Within HSE06+D3(BJ), indium monotelluride (Fmm2, no. 42) is found to have a theoretical bandgap energy of 1.03 eV. Measurements on InTe (I4/mcm) find a band gap of 0.22 eV (polycrystal, optical absorption). CuRu₄Ta₃ (Pmmm, no. 47) (uniaxial strain ε = +4.5% along [001]) was studied in HISS+SOC, where its theoretical bandgap energy equals 0.00 eV. Within MS-B86bl, ZrSi₂Ge₃ (P3m1, no. 156) (remark: doubtful: the cell isn't fully relaxed) is found to have a theoretical bandgap energy of 0.00 eV. SnAg₅ (R32, no. 155) was studied in PBEsol, where its theoretical bandgap energy equals 0.00 eV. Within r²SCAN+rVV10+SOC, Hg₂Cd₃SSe₄ (R3m, no. 160) is found to have a theoretical bandgap energy of 0.00 eV. ZnAl2Se4 (I-42m) was studied in MS2, where its theoretical bandgap energy equals 2.70 eV. Measurements on ZnAl2Se4 (phase not stated) find a band gap of 3.68 eV (single crystal, 10 K, direct, A exciton series limit, E||c, excitonic reflection spectra). Nb₂TaP₃ (Imm2, no. 44) was studied in HISS, where its theoretical bandgap energy equals 0.00 eV. Zn₃Hg₂CdTe₆ (P3m1, no. 156) was studied in HSE06, where its theoretical bandgap energy equals 0.82 eV. Al₂S₂Te (I4₁md, no. 109) was studied in HSE06, where its theoretical bandgap energy equals 3.57 eV. Within HSE06, Zr₄Hf (I4/m, no. 87) is found to have a theoretical bandgap energy of 0.00 eV. Within HSE06, VRb₂F₄ (I4/mmm, no. 139) is found to have a theoretical bandgap energy of 3.22 eV. ZnPtRhSc (F-43m, no. 216) was studied in MS1, where its theoretical bandgap energy equals 0.00 eV.